1. InBr (Cmcm): rev-vdW-DF2 a-axis length 4.510 Å, b-axis length 12.34 Å, lattice parameter c 4.629 Å, mass density 5.020 g/cm³, avg. NN distance rNN 3.034 Å, mean interlayer distance 6.170 Å [expt.: a = 4.46, b = 12.39, c = 4.73 Å (diffraction, on the paper's own axes), density = 4.96 g/cm³ (orthorhombic)]
2. W2S3Te (Pmn21): PET-OMAD-S+D3(BJ) (machine-learned potential) cell volume per atom 18 Å³/atom
3. Ge2ZrTiO8 (I-4): SevenNet-0+D3(BJ) (machine-learned potential) cell volume per atom 10 Å³/atom
4. NaLaO2 (R-3m): DFT-PBEsol a-axis length 3.645 Å, lattice parameter c 16.57 Å
5. Al8As3PBi4 (R3m): PET-MAD-S 1.6 (machine-learned potential) elastic stiffness constant C44 27.92 GPa, ω_max(Γ) of the simulation cell 383.4 1/cm, excess enthalpy over a mechanical mixture of R3m Al2AsBi and R3m Al2PBi 1.191 meV/atom
6. Hf3ZrO4S2Te2 (P1): DFT (r2SCAN) (remark: doubtful: it includes the strain energy of another functional's geometry) excess enthalpy over a mechanical mixture of P21 Zr2O2STe and P21 Hf2O2STe 0.080 meV/atom
7. LaRu3Si2 (P6/mmm): DFT (LDA) (remark: doubtful) N(E) within ~0.4 eV of EF 0.857 states/eV per atom
8. B2 PdAl (Pm-3m): DFT-PBE N(E) within ~0.2 eV of EF 0.321 states/eV per atom, mean Fermi speed 10.44 10⁵ m/s